Simulation summary

Q: What does DFT (PBE) give for an isolated sheet of Fe2PCl (uniaxial Δa/a0 = -0.5%, with a the shortest lattice vector) (remark: doubtful: the cells may differ in a second way, such as a distortion that only some of them made, so their differences needn't come from the stated change)?
A: The WF is 5.5 eV.

Task: estimate the DFT (PBE) result for FeNiP (iron nickel phosphide) [Pm, no. 6] (remark: doubtful).
Answer: average DOS within approximately ±0.2 eV of the Fermi level 0.410 states/eV per atom and spin polarisation near the Fermi level -53.06 %

Task: estimate the PET-OMAD-S (machine-learned potential) result for ordered Ga0.5In0.5P [P3m1, no. 156].
Answer: lowest zone-center optical phonon frequency (negative if imaginary) 43.50 cm⁻¹

Q: What does DFT (PBEsol) give for WO3 [P4/nmm] (+0.75% biaxial strain in the (001) plane)?
A: The lowest zone-center optical phonon frequency (negative if imaginary) is -199.8 cm⁻¹.

Q: What does PBE+U give for TlMn3VO6 (thallium manganese vanadium oxide) [Cm, no. 8]?
A: The maximum site-projected spin moment is 4.550 μ_B.

Task: estimate the GW (G0W0 from PBE) result for cubic perovskite PbSnO3.
Answer: theoretical bandgap energy 2.2 eV
Experiment gives PbSnO3 (Fd-3m) a band gap of 2.8 eV (powder, UV-vis diffuse reflectance).

Task: estimate the DFT (PBEsol) result for ordered NiGe0.25Si0.75 [Pm, no. 6].
Answer: average DOS within approximately ±0.2 eV of the Fermi level 0.276 states/eV per atom

Task: estimate the DFT (PBEsol) result for Zr3Si5C4Ge4 [P3m1, no. 156] (at p = 5 GPa).
Answer: volume 16 Å^3/atom